Task: estimate the hybrid DFT (HSE06) result for InGa2AlSb4 in I-42m, no. 121.
Answer: calculated min. direct gap 0.89 eV

Task: estimate the hybrid DFT (HSE06) result for CsTaWO6 in Ima2, no. 46.
Answer: calculated min. direct gap 4.80 eV and calculated band gap including spin-orbit coupling 4.46 eV
In the lab, CsTaWO6 (defect pyrochlore, Fd-3m) shows an optical gap of 3.8 eV (powder, undoped).

Q: What does hybrid DFT (HSE06) give for Sr3Cd2O5 in R-3m, no. 166?
A: The calculated min. direct gap is 3.41 eV.

Task: estimate the hybrid DFT (HSE06) result for Li2Al2Ta2O9 in P-3c1, no. 165.
Answer: calculated min. direct gap 5.44 eV and calculated band gap including spin-orbit coupling 5.22 eV

Q: What does HSE06+D3 give for BSF in P63mc, no. 186?
A: The calculated min. direct gap is 5.99 eV, the D_calc is 2.53 g/cm3 and the energy above the lowest-energy combination of other phases is -5 meV per atom.

Task: estimate the hybrid DFT (HSE06) result for Ga2Se5 in C2, no. 5.
Answer: calculated min. direct gap 2.38 eV, D_calc 4.24 g/cm3 and energy above the lowest-energy combination of other phases 22 meV per atom

Task: estimate the PBE0 result for LuCdF5 in R-3, no. 148.
Answer: calculated min. direct gap 7.26 eV, D_calc 6.87 g/cm3 and energy above the lowest-energy combination of other phases 23 meV per atom

Q: What does hybrid DFT (HSE06) give for CaCuZnTa2N5 in Cc?
A: The calculated min. direct gap is 2.93 eV, the calculated band gap including spin-orbit coupling is 2.75 eV, the D_calc is 7.23 g/cm3 and the energy above the lowest-energy combination of other phases is 125 meV per atom.

Q: What does hybrid DFT (HSE06) give for WZ AlAs?
A: The calculated min. direct gap is 2.54 eV and the calculated band gap including spin-orbit coupling is 2.28 eV.
When AlAs (zinc blende, F-43m) is measured, the band gap is 2.1 eV (photoresponse of surface barrier contact). When AlAs (zincblende, F-43m) is measured, the smallest direct gap is 3.14 eV (300 K, transmission).

Q: What does hybrid DFT (HSE06) give for KOH in Cmc21, no. 36?
A: The calculated min. direct gap is 5.76 eV.

Q: What does hybrid DFT (HSE06) give for Sr2Mg2As3 in C2/m, no. 12?
A: The calculated min. direct gap is 1.10 eV.

Q: What does hybrid DFT (HSE06) give for Ag2AuGe5P6 in I-42m, no. 121?
A: The calculated min. direct gap is 0.95 eV.